PBEsol predicts that CsRbTl2Hg2S4 [P2] (remark: doubtful: the cell and its end members may not have kept one structure) has a ΔH_mix relative to CsTlHgS2 (P2/c) and RbTlHgS2 (P2/c) of 1.054 meV/atom. SCAN predicts that Co2NiCdN [P4/mmm] (remark: doubtful: the cells may be in different spin or electronic states, so their differences needn't come from the stated change) has a magnetization M of 0.6 μ_B/atom. HISS gives B2 VRu [Pm-3m] (+1.5% uniaxial strain along [111]) a cell volume per atom of 13 A^3/atom. Experiment gives unstrained VRu (Pm-3m) a volume of 13.50 Å³/atom (diffraction). SOGGA11 gives Na3In3SeS5 [P31m, no. 157] a ΔH_mix relative to NaInSe2 (P-3m1) and NaInS2 (P-3m1) of 4.220 meV/atom. B3LYP gives CsK2Cu3As2 [R-3m, no. 166] (external pressure of 2 GPa) a calculated minimum direct energy gap of 2.581 eV. BEEF-vdW gives Zr2SSe3 [P-3m1, no. 164] an electron band mass of 0.52 m_0. QSGW predicts that magnesium telluride [Fm-3m, no. 225] has a calculated minimum direct energy gap of 3.686 eV. When MgTe (F-43m) is measured, the band gap is 3.5 eV (quoted in the Experimental column of Table 1). SevenNet-l3i5 (machine-learned potential) gives MgTaAu2 [P4/mmm, no. 123] an incompressibility of 146 GPa. PET-OMAD-S (machine-learned potential) predicts that Mo2IrCuAl2 [F222, no. 22] (remark: without LO-TO splitting) has a maximum zone-center phonon frequency (no LO-TO splitting) of 383 cm⁻¹. LDA predicts that Rb2KPdCl4F2 [C2/m, no. 12] has a D(E) averaged from about 0.4 eV below to about 0.4 eV above EF of 0.319 states/eV per atom. LDA (VWN) predicts that Hf4N [Pm-3m, no. 221] has a D(E) averaged from about 0.2 eV below to about 0.2 eV above EF of 0.835 states/eV per atom. r2SCANh gives RbCuS [I4/mmm] (started as I4/mmm) a calculated Eg of 2.5 eV. MS-B86bl predicts that TaMoAu2 [Cmmm, no. 65] has a D(E) averaged from about 0.2 eV below to about 0.2 eV above EF of 0.859 states/eV per atom and a mean carrier speed at the Fermi energy of 4.193 10⁵ m/s. r2SCAN gives MgCd4Se5 [R3m, no. 160] ((0001)-plane biaxial strain: -2.4%) an E_strain of 8.928 meV/atom and a mean in-plane normal stress in the tension-positive convention of -2.133 GPa. TPSS predicts that Co3Si [Pm-3m, no. 221] (+1.5% biaxial strain in (111), no Poisson relaxation) has a magnetization M of 0.8 μ_B/atom. HSE06 predicts that Ir2In2B [Immm, no. 71] (external pressure of 4.5 GPa) has a D(E) averaged from about 0.2 eV below to about 0.2 eV above EF of 0.266 states/eV per atom. PBEsol predicts that MoSbF6 [R-3] (remark: without LO-TO splitting) has a maximum zone-center phonon frequency (no LO-TO splitting) of 540 cm⁻¹. vdW-DF3-opt2 predicts that rock-salt InAs [Fm-3m] (-2% biaxial strain in the (001) plane) has a cell volume per atom of 23 A^3/atom. Experimentally, unstrained InAs (F-43m) has a volume of 27.79 Å³/atom (diffraction). HSE06 predicts that beta-tellurium trioxide has a calculated Eg of 2.9 eV. In the lab, TeO3 (R-3c) shows a band gap of 3.25 eV (VF3-type rhombohedral (phase I, beta-TeO3), powder). LDA predicts that zinc-blende indium(III) phosphide [F-43m, no. 216] ((110)-plane biaxial strain: +2%) has a lowest ω_opt(Γ) (< 0 if imaginary) of 291.6 cm⁻¹. AM05 predicts that ReIn [P6/mmm, no. 191] (keeping the MnIn lattice) has a D(E) averaged from about 0.2 eV below to about 0.2 eV above EF of 0.360 states/eV per atom. PBEsol predicts that SrCaSi [F-43m] has a cell volume per atom of 33 A^3/atom. Experimentally, SrCaSi (Pnma) has a volume of 30.63 Å³/atom (diffraction). PBEsol gives Y2Sc2AlN5 [R-3m, no. 166] an elastic tensor component C44 of 127.4 GPa, a Voigt-Reuss-Hill Poisson ratio ν_VRH of 0.236, an isotropic aggregate VP of 8.433 km/s, a transverse wave speed cT in a polycrystalline solid of 4.957 km/s and a Debye temperature from elastic constants of 718.0 K. rSCAN gives Ta6PdSb [Pm-3, no. 200] a D(E) averaged from about 0.2 eV below to about 0.2 eV above EF of 1.380 states/eV per atom.